{"compound": "Cl6 Cs2 Na1 Yb1", "space_group": "Fm-3m, no. 225", "experiment": "Cl6 Cs2 Na1 Yb1 (Fm-3m): optical gap = 4.12 eV (nanostructure, UV-vis absorption)", "method": "mBEEF", "remark": "4f levels left out", "computed electronic band gap [eV]": 6.14}
{"compound": "Cu3VSe4 (copper vanadium selenide)", "space_group": "I-42m, no. 121", "method": "r2SCAN", "crystal density [g/cm3]": 5.570, "mean nearest-neighbour distance [angstrom]": 2.351, "unit cell dimension a [angstrom]": 5.526, "c-axis length [angstrom]": 10.88, "d_avg (Se site to first-shell neighbours) [angstrom]": 2.320}
{"compound": "Ti8Ir", "space_group": "I4/mmm", "system": "at 8 GPa", "method": "r2SCAN", "average DOS within approximately ±0.2 eV of the Fermi level [states/eV per atom]": 1.574}
{"compound": "CaAsP", "space_group": "Pna21", "method": "mBEEF", "remark": "doubtful: it includes the strain energy of another functional's geometry", "ΔEf [eV atom⁻¹]": -0.73}
{"compound": "Mg4 O8 Sn1 Ti1", "space_group": "P-1, no. 2", "method": "HSE06", "computed electronic band gap [eV]": 4.29}
{"compound": "Cu2 Mo1", "space_group": "I4/mmm, no. 139", "method": "SevenNet-0 (machine-learned potential)", "ΔEf [eV atom⁻¹]": 0.20}
{"compound": "Mg2HgZnSe3S", "space_group": "Cm", "method": "mBEEF", "computed minimum direct energy gap [eV]": 1.850}
{"compound": "Co2 Fe6 Mn1 Ni1", "space_group": "I4mm, no. 107", "system": "I4mm order with 71% unlike pairs", "method": "PBEsol", "average DOS within approximately ±0.4 eV of the Fermi level [states/eV per atom]": 1.083, "spin polarization near the Fermi level [%]": -18.22, "maximum atom-resolved spin moment [Bohr magnetons]": 2.720, "configurational energy relative to the ordered P4mm structure containing 0% unlike pairs [meV atom⁻¹]": 4.718}
{"compound": "Ta6NiAl", "space_group": "Pm-3", "method": "MS-PBEl", "remark": "doubtful: it includes the strain energy of another functional's geometry", "ΔEf [eV atom⁻¹]": -0.07}
{"compound": "Ir4 Ni5 Pt1", "space_group": "Amm2, no. 38", "method": "PET-OMat-S (machine-learned potential)", "compression modulus [GPa]": 248}
{"compound": "K2SrCd2Te4", "space_group": "C2/m", "method": "LDA", "computed minimum direct energy gap [eV]": 1.158}
{"compound": "Al5 Ni2 Ti1", "space_group": "I4/mmm, no. 139", "method": "SG4", "remark": "without LO-TO splitting", "highest Γ-point phonon frequency [cm^-1]": 370}